First-principles data

BaS (P63/mmc), +2.4% uniaxial strain along [1-100] / DFT-r2SCAN / theoretical minimum direct band gap: 2.713 eV; vs measured: unstrained BaS (phase not stated): smallest direct gap = 3.94 eV (2 K, at X)
ordered SnS1.4Se0.6 (P3m1), P3m1-ordered, unlike-pair fraction 20% / DFT (LDA) / theoretical minimum direct band gap: 0.964 eV
Mg2CdZnO4 (P4mm), -0.8% uniaxial strain along [110] / DFT (LDA) / theoretical minimum direct band gap: 2.088 eV
KTaO3 (R-3) / PBE0@PBE / theoretical minimum direct band gap: 7.251 eV; vs measured: KTaO3 (Pm-3m): smallest direct gap = 4.15 eV (295 K, spectroscopic ellipsometry)
zinc-blende Si0.5Ge0.5, shear strain of +3.6% between the [110] and [001] directions / PBE0 / theoretical minimum direct band gap: 2.925 eV
KYSn2O6 (Amm2), input structure: Amm2 (No. 38) / DFT-r2SCAN / theoretical minimum direct band gap: 3.049 eV
ordered Zr0.5Ti0.5S2 (Pmmn) / DFT-PBE / theoretical minimum direct band gap: 0.730 eV
In2BSbAs2 (Imm2), biaxial ε∥ = -0.75%, (001) plane / RPBE / theoretical minimum direct band gap: 0.180 eV
ordered BeZn0.5Cd1.5O3 (P1) / HSE06@PBE / theoretical minimum direct band gap: 2.211 eV
Mg2ZnO3 (Immm), biaxial ε∥ = -2.4%, (010) plane / PBE0@PBE / theoretical minimum direct band gap: 6.203 eV
ordered Hf0.5Zr0.5O2 (Pc) / DFT-PBEsol / theoretical minimum direct band gap: 4.220 eV
ordered AlSe0.5S0.5 (P-6m2) / HSE06@PBE / theoretical minimum direct band gap: 3.121 eV
ordered PbHf0.5Ti0.5O3 (Pmm2) / PW91 / theoretical minimum direct band gap: 2.383 eV
Pb2SnTiO6 (P4mm) / DFT-PBEsol / theoretical minimum direct band gap: 2.066 eV
ordered Sn0.5Si0.5O2 (P2_1), shear strain of +5.4% between the [100] and [010] directions / DFT-PBEsol / theoretical minimum direct band gap: 2.560 eV
ordered Hf0.5Zr0.5Se2 (I-4m2), +1.5% axial strain in the [001] direction / HSEsol (remark: doubtful: the step to a band edge, which was taken from another method's bands, may not hold here) / theoretical minimum direct band gap: 0.695 eV